Calculated properties

[PBE] B31 nickel monosilicide: formation energy = -0.50 eV/atom [measured: formation enthalpy -86.3 kJ/mol]
[Stillinger-Weber (force field)] rhombohedral Cd2Zn3Se2Te3 (space group R3m): volume = 28.1 Å³/atom
[RPBE] B1 zirconium carbide (001), 14.1 Å film: work function = 3.88 eV [measured: ZrC (Fm-3m): work function 3.8 eV]
[PBE+D3(BJ)] monoclinic In4AlAs2Sb3 (010) (space group Cm), 6.7 Å film: ionization potential = 4.65 eV